Simulation summary

Compound & Space group & System & observed & Method & Remark & Result \\
\hline
MoCoSi & F-43m, no. 216 & - & - & SevenNet-0 (machine-learned potential) & - & incompressibility 183 GPa \\
SrAl2Si2 & P-3m1 & at 1.5 GPa & - & PBE+D3 & - & computed band gap Eg 0.00 eV \\
InGaO3 & R32, no. 155 & (10-10) in-plane biaxial strain of +1.5% & unstrained InGaO3 (β-Ga2O3 type, C2/m): band gap = 3.3 eV (approximate) & HSE06@PBE & - & computed band gap Eg 3.04 eV \\
SnGeO4 & P21/c & +0.75% biaxial strain in the (100) plane & - & DFT-PBE & - & energy relative to the unstrained structure 0.959 meV per atom; average in-plane stress (σxx + σyy)/2 (tensile > 0) 2.130 GPa \\
Hf2Zr3N5 & R-3m, no. 166 & ε = +1% along [010], all other strain components zero & - & DFT-r2SCAN & - & computed band gap Eg 0.00 eV \\
Se & P21/c & -1.5% biaxial strain in the (001) plane & unstrained Se (P21/c): volume = 29.25 Å³/atom (150 K, diffraction) & rev-vdW-DF2 & - & volume per atom 28.9 Å³/atom \\
Re4Te7S & Cm, no. 8 & - & - & r²SCAN+rVV10 & - & near-Fermi-level density of states (DOS, window half-width ≈ 0.4 eV) 0.309 states/eV per atom \\
Mg3ZnCd2S3Se3 & Cm, no. 8 & ε_[010] = -1.5%, uniaxial & - & HSE06@PBE & - & computed band gap Eg 2.62 eV \\
Na2PdC2 & P-3m1, no. 164 & at 5 GPa & Na2PdC2 (P-3m1) at ambient pressure: smallest direct gap = 2.09 eV (powder, diffuse reflectance) & HSE06@PBE & - & computed minimum direct energy gap 1.825 eV \\
Ta2WC3 & P-3m1, no. 164 & - & - & PET-OMat-S (machine-learned potential) & - & elastic modulus C44 219.4 GPa \\
Ge2SiN4 & Cc, no. 9 & - & - & DFT-PBEsol & - & shortest Si–neighbor distance in the first coordination shell 1.750 Å; longest center-to-vertex distance in the Si coordination polyhedron 1.779 Å \\
molybdenum diselenide & - & two-dimensional structure, ΔL/L0 = +2.4% along the in-plane direction orthogonal to a shortest lattice vector, other dimensions clamped & - & DFT (LDA) & - & computed band gap Eg 1.51 eV \\
orthorhombic tridymite (SiO2) & C2221 & -1% uniaxial strain along [100] & unstrained SiO2 (phase not stated): band gap = 8.6 eV (bulk) & PBE0@PBE & - & computed band gap Eg 8.12 eV \\
SnPbSSe & - & two-dimensional structure & - & PET-MAD-S 1.6 (machine-learned potential) & - & lowest optical-branch frequency at the BZ center (negative for an imaginary mode) -35.83 cm^-1 \\
NaCl-type gallium phosphide & - & - & GaP (F-43m): volume = 20.24 Å³/atom (diffraction) & MACE-MPA-0 (machine-learned potential) & - & volume per atom 16.8 Å³/atom \\
YInAl2As4 & P4/mmm & - & - & CHGNet 0.3.0 (machine-learned potential) & - & volume per atom 22.1 Å³/atom \\
Re3Mn3In2C2 & P4mm, no. 99 & (110) in-plane biaxial strain of +1% & - & SevenNet-l3i5 (machine-learned potential) & not the ground state & volume per atom 13.7 Å³/atom \\
La2AgAl & P4/mmm & at 6 GPa & - & DFT-PBE & - & volume per atom 25.1 Å³/atom \\
cubic double perovskite Ba2BiTaO6 & - & ε = +3% along [111], all other strain components zero & - & DFT-PBEsol & - & mean nearest-neighbour (NN) spacing 2.224 Å; shortest O–neighbor distance in the first coordination shell 1.994 Å; longest center-to-vertex distance in the O coordination polyhedron 1.994 Å \\
β-MoGe2 & I4/mmm & +1% biaxial strain in the (001) plane, other dimensions held & - & DFT-PBEsol & without LO-TO splitting & maximum zone-center phonon frequency (no LO-TO splitting) 261 cm^-1 \\
Ga2AlAs3 & Imm2, no. 44 & (001)-plane biaxial strain: +2%, cell clamped out of plane & - & DFT (LDA) & - & energy relative to the unstrained structure 8.947 meV per atom; average in-plane stress (σxx + σyy)/2 (tensile > 0) 3.079 GPa \\
TaWS4 & - & two-dimensional structure, uniaxial Δa/a0 = +4.5%, with a the shortest lattice vector & - & DFT-PBE & - & lattice constant a 3.420 Å; lattice parameter b 5.610 Å; mean nearest-neighbour (NN) spacing 2.439 Å; height difference Δz between the highest and lowest atoms 3.097 Å; shortest W–neighbor distance in the first coordination shell 2.414 Å; longest center-to-vertex distance in the W coordination polyhedron 2.462 Å \\
HfV5CN5 & P3m1, no. 156 & (0001) in-plane biaxial strain of -3.6% & - & DFT-r2SCAN & - & near-Fermi-level density of states (DOS, window half-width ≈ 0.4 eV) 0.517 states/eV per atom; energy relative to the unstrained structure 41.20 meV per atom; average in-plane stress (σxx + σyy)/2 (tensile > 0) -21.36 GPa \\
LaYCr2O6 & P4/mmm, no. 123 & - & - & SevenNet-0 (machine-learned potential) & not the ground state & incompressibility 189 GPa \\
CoVRhO4 & Imma, no. 74 & - & - & PBE+U & - & computed Eg sampled on the k-grid (possibly larger than the full-zone gap, set to 0 when less than 0.1 eV) 1.16 eV \\
Y2Al3BN6 & Cm, no. 8 & - & - & DFT-r2SCAN & - & hole effective mass (harmonic mean over directions) 1.368 m_e \\
nickel oxide & R-3m, no. 166 & - & ordered moment = 2 μB (rhombohedral, for Ni, neutron diffraction), Poisson's ratio = 0.278 (trigonal, single crystal, 296 K, Hill average from single-crystal constants, ultrasonic pulse), longitudinal speed of sound = 6.58 km/s (trigonal, single crystal, 296 K, Hill average from single-crystal constants, ultrasonic pulse), transverse speed of sound = 3.651 km/s (trigonal, single crystal, 296 K, Hill average from single-crystal constants, ultrasonic pulse), Debye temperature = 571.8 K (trigonal, single crystal, 300 K, from elastic constants, ultrasonic pulse) & DFT-PBEsol & - & elastic modulus C44 104.5 GPa; maximum site-projected spin moment 1.264 Bohr magnetons; Hill-averaged Poisson ratio 0.345; isotropic aggregate VP 6.792 km/s; shear sound speed (polycrystalline) 3.301 km/s; elastic-constant Debye temperature TD 536.0 K \\
ceria (CeO2) & Fm-3m & - & highest zone-centre phonon = 462 cm⁻¹ (cubic fluorite, powder, Raman spectroscopy) & DFT-PBE & without LO-TO splitting & maximum zone-center phonon frequency (no LO-TO splitting) 417 cm^-1 \\
WReS4 & P-6m2, no. 187 & - & - & rev-vdW-DF2 & - & net magnetic moment μ 0.08 Bohr magnetons per atom \\
IrRu3 & R-3m & - & - & DFT-PBEsol & - & near-Fermi-level density of states (DOS, window half-width ≈ 0.2 eV) 1.018 states/eV per atom; average electron speed at the Fermi level 6.055 10⁵ m/s \\
Ga8P3As5 & R3m, no. 160 & - & - & PET-MAD-S 1.6+D3(BJ) (machine-learned potential) & - & volume per atom 21.5 Å³/atom \\
Ge4SSe2Te & Pm, no. 6 & ε_[100] = +1%, uniaxial & - & rev-vdW-DF2 & - & computed minimum direct energy gap 0.715 eV \\